Computed values

LDA gives a 2D slab of HfTi₃N₄Cl₄ (Cmm2, No. 35) (1L) (remark: doubtful: it includes the strain energy of another functional's geometry) an E_form of -2.10 eV atom⁻¹.
PBE predicts that a (100) slab of θ-Al₂O₃ (C2/m, No. 12) (22.9 Å slab) has a computed Eg of 4.29 eV. When bulk Al2O3 (θ, C2/m) is measured, the band gap is 7.4 eV.
PBEsol predicts that LaRu₂Al₂B (P4/mmm, No. 123) has a DOS within ~0.4 eV of EF of 0.412 states/eV per atom.
PW91 predicts that a (110) slab of Mn₂GaAl (Pmmm, No. 47) (10.9 Å slab) has a magnetic moment per atom of 1.36 Bohr magnetons per atom.
PBE gives rutile RhO₂ a DOS within ~0.2 eV of EF of 0.617 states/eV per atom.
r2SCAN gives Va_{Si}× (site 1 of 2) in GeSi₃O₈ (P2/m, No. 10) (48-atom supercell) (remark: doubtful: the moment doesn't fit the electron count, so bands are partly filled on this k-mesh) a net spin magnetization integrated over the cell of 3.776 μB and a largest atomic spin magnetic moment of 0.419 μB.
PBE+D3 predicts that a (001) slab of low cristobalite (SiO₂) (12.0 Å slab) (remark: doubtful: it includes the strain energy of another functional's geometry) has a surface energy per unit area of 2.11 J/m². Experimentally, SiO2 (amorphous) has a mean surface energy of 0.259 J/m² (296 K, surface enthalpy, dried precipitated silica gel, heat of solution calorimetry).
PBEsol predicts that a (100) slab of WMoIn₂As₂ (C2/m, No. 12) (9.3 Å slab) has a vacuum work function of 4.16 eV.
PBE+D3(BJ) predicts that W₃MoS₃Se₅ (P3m1, No. 156) has an a of 3.230 Å and a unit-cell edge length c of 25.07 Å.
PBEsol gives Va_{N}× in chalcopyrite MgSiN₂ (I4̄2d, No. 122) (32-atom supercell) a computed largest energy gap near the Fermi level of 1.880 eV and a computed HOMO-LUMO energy gap ΔEHL of 0.000 eV. Experiment gives undoped MgSiN2 (Pna21) a band gap of 5.6 eV (X-ray emission and absorption).
PBE predicts that HfTaPd₂Si₄ (Pm, No. 6) (-1% biaxial strain in the (100) plane, indexed on the ordered cell) has a DOS within ~0.4 eV of EF of 0.379 states/eV per atom.
PBEsol gives a (010) slab of SnGeSb₂Te₅ (Cm, No. 8) (12.2 Å slab) an average nearest-neighbour interatomic distance of 2.829 Å, a separation of the film's two opposite outermost atomic planes of 9.953 Å and a separation of the closest pair of atoms of 2.766 Å.
PBEsol gives a slab cut parallel to the (111) plane of Ag (thickness of about 10 Å, with substitution of the outermost Ag by Al) a DOS within ~0.2 eV of EF of 0.400 states/eV per atom.
PET-OMat-S (machine-learned potential) gives Hf2ZrTi2N5 (I4/mmm) an elastic modulus C44 of 110.7 GPa and a Poisson's ratio (Hill) of 0.261.
LDA predicts that a slab cut parallel to the (001) plane of Pt (thickness of about 10 Å, with substitution of the outermost Pt by Rh) has a vacuum work function of 5.55 eV.
PBEsol gives Sb_{Si} in SmMn₂Si₂ (I4/mmm, No. 139) (1/10 substitution) an a of 3.906 Å, a unit-cell edge length c of 10.53 Å, a mean distance between the dopant and its 5 nearest neighbours of 2.553 Å and a per-atom volume change ΔV/V0 of 2.742 %.
HSE06@PBE predicts that a 2D slab of WMoSe₄ (Pmmn, No. 59) (1L) has a computed lowest direct bandgap of 1.956 eV. Measurements on bulk WMoSe4 (alloy, P63/mmc) find a smallest direct gap of 1.6 eV (80 K, reflectance).
PBEsol gives a (112̄0) slab of BAlNP (R3m, No. 160) (6.3 Å slab) a computed lowest direct bandgap of 1.610 eV.
PBEsol gives Li₂FeNiO₄ (I4̄m2, No. 119) a largest atomic spin magnetic moment of 2.782 μB.
PBE predicts that CsKAgInCl₆ (F4̄3m, No. 216) has a CBM effective mass of 0.27 m₀.
WC predicts that Ba₂BiSbO₄Cl₂ (Amm2, No. 38) has an elastic Debye temperature θD of 233.8 K.
PBE predicts that HgZnSeTe (Cm) has an a of 7.573 Å, a b lattice parameter of 4.380 Å, a unit-cell edge length c of 14.70 Å, a density of 6.536 g/cm^3, an average nearest-neighbour interatomic distance of 2.646 Å and a mean interatomic distance between selenium and its 4 nearest neighbouring atoms of 2.609 Å.
PBE predicts that a (112̄0) slab of InScO₃ (R3c, No. 161) (8.2 Å slab) has a surface energy per unit area of 1.24 J/m².
PET-OMat-S (machine-learned potential) predicts that HfGa (P6̄m2, No. 187) has a mean atomic volume of 19.5 Å³ per atom. When HfGa (Pbcm) is measured, the volume is 18.35 Å³/atom (diffraction).
PBE gives a (100) slab of IrPtGe₂ (Pmn2₁, No. 31) (9.1 Å slab) a DOS within ~0.2 eV of EF of 0.490 states/eV per atom.
PBEsol predicts that a (100) slab of Ga₃PAs₂ (Imm2, No. 44) (3.9 Å slab) has an EA of 3.74 eV.
PBEsol gives a neutral O interstitial in rock-salt MgSe (Fm-3m) (32-atom cell) a maximum change in position of a host atom of 0.752 Å.
MACE-MPA-0+D3(BJ) (machine-learned potential) predicts that a sheet of MgCdCl4 (P2/c) (1 layer) has a cleavage energy Ecl of 0.21 J/m².
PBE predicts that Ta₃Al₅ (P4/mmm, No. 123) has an a of 3.974 Å and a unit-cell edge length c of 8.325 Å.
r2SCAN gives Sr substituting for Th in ThTc2Si2 (I4/mmm) (under +1.6% of biaxial strain in the (001) plane (on the ordered crystal's own axes), 1 in 5) a DOS within ~0.4 eV of EF of 0.821 states/eV per atom.
r2SCAN+D3(BJ) gives the (010) surface of In5NP3As (Imm2) (4.1 Å film) a surface energy per unit area of 0.69 J/m².
PBEsol gives AuAlO₂ (R3̄m, No. 166) (remark: doubtful: the average over energy may be far from the value at the Fermi level itself, and can even change the other way) a DOS within ~0.4 eV of EF of 0.014 states/eV per atom.